Simulation summary

TaCs3S4 (No. 121) was studied in HSE06, where its atomic volume equals 45.6 Å3/atom. Measurements on TaCs3S4 (Pnma) find a volume of 35.46 Å³/atom (153 K, diffraction). Within r²SCAN, AlNi6Mn (No. 123) is found to have an atomic volume of 11.1 Å3/atom. Within PET-OMat-S+D3(BJ) (machine-learned potential), Hf4Ni4TlInSb2 (I-4) is found to have an atomic volume of 18.5 Å3/atom. ordered Mg0.5Cd0.5Se (No. 164) was studied in r²SCAN, where its atomic volume equals 22.0 Å3/atom. TiVSn2S8 (P-3m1) was studied in rVV10, where its atomic volume equals 21.3 Å3/atom. Al2GaIn2BAs6 (No. 1) (Cm ordering, 50% unlike pairs) was studied in r²SCAN, where its atomic volume equals 22.8 Å3/atom. Within HSE06, Bi2O2Se (No. 139) (+0.75% uniaxial deformation along [100]) is found to have an atomic volume of 18.4 Å3/atom. In the lab, unstrained Bi2O2Se (I4/mmm) shows a volume of 18.49 Å³/atom (diffraction). Ga3AsTe3 (R3m) (at 1.5 GPa) was studied in r²SCAN (remark: doubtful: it relaxed to a cell whose proportions differ from the given one's by over 8%), where its atomic volume equals 28.5 Å3/atom. Within LDA, Ag2CdBr2I2 (P1) is found to have an atomic volume of 31.0 Å3/atom. Cr5Ge3C (P63/mcm) was studied in PBEsol, where its atomic volume equals 11.6 Å3/atom. delta-Al3Pd2 was studied in PBEsol, where its atomic volume equals 15.8 Å3/atom. Within SevenNet-l3i5 (machine-learned potential), Al2GaIn3As6 (No. 8) ((001) biaxial strain, ε = -1.2%) is found to have an atomic volume of 26.2 Å3/atom. Within PBEsol+D3(BJ), TlOBr (Pmmn) is found to have an atomic volume of 21.8 Å3/atom. Ga2Al3AsSb4 (Cm) (+1% uniaxial strain along [010]) was studied in PBEsol, where its atomic volume equals 27.9 Å3/atom. InPdLi2 (No. 216) was studied in PBEsol, where its atomic volume equals 15.7 Å3/atom. AlAgTi (No. 194) was studied in PET-OMat-S (machine-learned potential), where its atomic volume equals 16.8 Å3/atom.